Q: What does DFT-r2SCAN give for Lu2ScHf6 (space group C2/m, No. 12)?
A: The volume is 23.6 A^3/atom.

Task: estimate the DFT-r2SCAN result for Na5CuO2S (space group P4/mmm, No. 123).
Answer: volume 18.4 A^3/atom
When it is measured, the volume is 18.84 Å³/atom (diffraction).

Q: What does HSEsol give for Fr2TlScCl6 (space group P21)?
A: The volume is 34.7 A^3/atom.

Task: estimate the r2SCAN+rVV10 result for Ge2As2Te5 (space group Cm, No. 8).
Answer: volume 27.6 A^3/atom

Task: estimate the DFT-r2SCAN result for BaCaSn (space group P6_3/mmc, No. 194).
Answer: volume 37.3 A^3/atom

Task: estimate the DFT-r2SCAN result for Ba5PdZn4 (space group P-1, No. 2).
Answer: volume 34.4 A^3/atom

Q: What does HSEsol give for iodargyrite (AgI)?
A: The volume is 34.2 A^3/atom.
In experiments on it, the volume is 34.03 Å³/atom (diffraction).

Task: estimate the DFT-r2SCAN result for Na2LiVO4 (space group I-4, No. 82).
Answer: volume 12.9 A^3/atom

Task: estimate the DFT-r2SCAN result for Y3Mg3Al2Si (space group P-6, No. 174).
Answer: volume 22.9 A^3/atom

Task: estimate the DFT-r2SCAN result for NaLiCrAs (space group P4/nmm, No. 129).
Answer: volume 16.7 A^3/atom

Task: estimate the DFT-r2SCAN result for Li3SCl (space group R3m, No. 160).
Answer: volume 17.5 A^3/atom

Task: estimate the DFT-r2SCAN result for Hf2BN (space group Cmcm, No. 63).
Answer: volume 12.3 A^3/atom

Task: estimate the r2SCAN+rVV10 result for KSbP2S6 (space group P2_1, No. 4).
Answer: volume 24.4 A^3/atom
As measured, KSbP2S6 (P21) has a volume of 24.63 Å³/atom (293 K, diffraction).

Q: What does DFT-r2SCAN give for NaCaRh2In2 (space group P2_1/m, No. 11)?
A: The volume is 21.5 A^3/atom.

Task: estimate the r2SCAN+U result for Li2AgFeCl6 (space group R-3, No. 148).
Answer: volume 21.1 A^3/atom

Task: estimate the DFT-PBE result for Cs5AuTe2 (space group Cmcm, No. 63).
Answer: volume 77.8 A^3/atom

Q: What does DFT-r2SCAN give for CuCr5S8 (space group Cm)?
A: The volume is 16.9 A^3/atom.

Task: estimate the DFT-r2SCAN result for K3NaAlH6 (space group P-3m1).
Answer: volume 19.6 A^3/atom

Q: What does r2SCAN+rVV10 give for WNBr3 (space group Pmc2_1, No. 26)?
A: The volume is 29.1 A^3/atom.

Task: estimate the r2SCAN+U result for Tl4Cr8O25 (space group Cm, No. 8).
Answer: volume 15.8 A^3/atom

Task: estimate the DFT-r2SCAN result for FeCo2Al3 (space group P4/mmm).
Answer: volume 11.8 A^3/atom

Q: What does r2SCAN+U give for Sr3Pb3Fe2O12 (space group R3, No. 146)?
A: The volume is 13.5 A^3/atom.

Q: What does DFT-r2SCAN give for Sr3EuN2Cl2 (space group Cm, No. 8)?
A: The volume is 22.6 A^3/atom.

Q: What does DFT-r2SCAN give for Cs2Cu4ClF11 (space group C2, No. 5)?
A: The volume is 15.6 A^3/atom.